DFT-PBEsol run on GaVC₂ (112̄0) surface (R3m, No. 160), film 8.2 angstroms in thickness finished: ⟨d_NN⟩ = 1.881 Å, slab thickness between the outermost nuclei = 6.663 Å, minimum nearest-neighbour distance = 1.772 Å
DFT-PBEsol run on ZrCuSn₂ (P4/nmm, No. 129) (remark: without LO-TO splitting) finished: highest Γ-point phonon frequency = 206 cm-1
DFT (LDA) run on CuBiOTe (P4/nmm), (100) surface, 4.0 Å film finished: density of states within about 0.2 eV of the Fermi energy = 0.130 states/eV per atom
WC run on ordered GaSb₀.₂₅As₀.₇₅ (P4̄3m, No. 215), neutral antimony vacancy (V_Sb), 32-atom supercell, referenced to the pure elements (remark: doubtful: it includes the strain energy of another functional's geometry) finished: defect formation enthalpy ΔH_f = 3.03 eV
DFT-PBEsol run on TaIrSi₂ (100) surface (Pmn2₁, No. 31), film 10.3 angstroms in thickness finished: workfunction = 4.57 eV
DFT (LDA) run on TiSnSe₄ (P2/m, No. 10), atomically thin sheet, thickness 1 layer finished: cleavage energy E_cl = 0.23 J m-2
HSE06@PBE run on orthorhombic GeSe, atomically thin sheet, thickness 1 layer finished: CBM depth below vacuum = 3.14 eV; vs experiment: GeSe (Pnma): electron affinity 4.27 eV (ionisation energy less the band gap)
HSE06@PBE run on Hf₂ZrGeO₈ (P2/m, No. 10), neutral zirconium-on-hafnium antisite defect (Zr_Hf), 24-atom host supercell finished: computed widest band gap in the vicinity of the Fermi level = 4.386 eV, computed highest occupied to lowest unoccupied eigenvalue gap = 4.386 eV
PET-OMAD-S+D3(BJ) (machine-learned potential) run on ordered Hf₀.₂₅Zr₀.₇₅S₃, atomically thin sheet finished: mixing energy relative to isostructural ZrS₃ and HfS₃ sheets = 0.016 meV atom⁻¹
AM05 run on Cs₃TlPb₄Br₁₂ (Pm, No. 6) finished: effective mass of electrons = 0.61 m0
RPBE run on NbMo, thin film exposing the (100) face, thickness ≈ 8 Å, Ta substituted for the outermost Mo finished: workfunction = 3.64 eV
DFT-HSE06 run on ThPdSn (110) surface (F4̄3m, No. 216), film 9.5 angstroms in thickness finished: CBM depth below vacuum = 3.20 eV
DFT-PBE run on W4Mo (R-3m), (0001) surface, 13.7 Å film finished: workfunction = 4.18 eV
DFT-PBEsol run on Na₄TlCl₄Br (R3̄m, No. 166), neutral bromine-on-chlorine antisite defect (Br_Cl) (next to 3 Na and 3 Tl), 30-atom host supercell finished: mean radial displacement of the defect's first coordination shell (positive outward) = 0.081 Å, greatest distance moved by any host atom = 0.085 Å
DFT-PBE run on ordered Hf₀.₇₅Zr₀.₂₅S₃, atomically thin sheet (remark: doubtful: it includes the strain energy of another functional's geometry) finished: ΔE_f = -1.20 eV/atom
PBE+D3(BJ) run on GeSSe (P3m1, No. 156), phosphorus-for-selenium substitution (P_Se), 1 out of 9 finished: energy of substitution = 1.36 eV
DFT-PBEsol run on Na₂CdSiO₄ (C222₁, No. 20), indium-for-silicon substitution (In_Si), 1 out of 4 finished: M_tot per cell = 1 Bohr magnetons, highest spin magnetic moment among all atomic sites = 0.125 Bohr magnetons
PBE0@PBE run on GaSb (110) surface, film 12.8 angstroms in thickness finished: CBM depth below vacuum = 3.43 eV; vs experiment: electron affinity 4.06 eV (single crystal, (110) face, photoelectric threshold minus gap)
MS2 run on zinc-blende GaP (F-43m), (110) surface, 15.6 Å film finished: CBM depth below vacuum = 4.18 eV; vs experiment: electron affinity 3.74 eV ((110) face, photoemission ionisation energy less the band gap)
DFT-HSE06 run on Cd₃SSeTe (112̄0) surface (P3m1, No. 156), film 6.6 angstroms in thickness finished: computed minimum direct band gap = 2.319 eV
DFT-PBE run on YPt₂Ga₂ (100) surface (I4/mmm, No. 139), film 8.3 angstroms in thickness finished: computed E_gap = 0.00 eV
DFT-PBEsol run on α-quartz GeO₂ (P3₂21, No. 154) finished: ρ_calc = 4.245 g/cm^3, a-axis lattice constant = 4.980 Å, cell parameter along the c axis = 5.716 Å; vs experiment: density 4.228 g/cm³ (α-quartz type, 298 K), a = 4.987, c = 5.652 Å (alpha-quartz type, 300 K, diffraction)
r2SCAN+rVV10 run on ordered Mg₀.₅Cd₀.₅O (P4/mmm, No. 123) finished: computed E_gap = 0.98 eV
DFT-r2SCAN run on rock-salt InN (Fm-3m), (001) surface, 7.0 Å film (remark: doubtful: it includes the strain energy of another functional's geometry) finished: surface formation energy = 0.99 J m-2
PBE+D3(BJ) run on ordered Hf₀.₆Zr₀.₄S₂ (C2/m, No. 12), atomically thin sheet, thickness 1 layer finished: CBM depth below vacuum = 5.25 eV
DFT-PBE run on TiVO₄ (100) surface (Cmmm, No. 65), film 12.9 angstroms in thickness finished: workfunction = 5.63 eV
DFT (LDA) run on bcc Fe (Im-3m), (001) surface, 9.9 Å film finished: workfunction = 3.82 eV; vs experiment: work function 4.67 eV ((001) face)
DFT-PBE run on Ru, thin film exposing the (101̄0) face, thickness ≈ 7 Å finished: workfunction = 4.80 eV
DFT-PBE run on WIr₃O₈ (Cmmm, No. 65), nitrogen-for-oxygen substitution (N_O) (site 1 of 3), 1 out of 16 finished: energy of substitution = 1.53 eV
WC run on monteponite (CdO), (001) surface plane, film 16.3 angstroms in thickness (remark: doubtful: it includes the strain energy of another functional's geometry) finished: surface formation energy = 0.63 J m-2; vs experiment: CdO (Fm-3m): mean surface energy 0.5 J/m² (rough surface enthalpy from heat of dissolution of powder, heat of solution calorimetry)
r2SCAN+rVV10 run on RhPd2, (0001) film, about 14 Å thick ({111} on the underlying cubic axes), with Pt for the outermost Pd (remark: doubtful) finished: workfunction = 5.41 eV
DFT-HSE06 run on zinc-blende CdTe (F-43m), (110) surface, 4.5 Å film finished: E_vac − E_VBM = 5.78 eV; vs experiment: ionisation energy 5.8 eV ((110) face)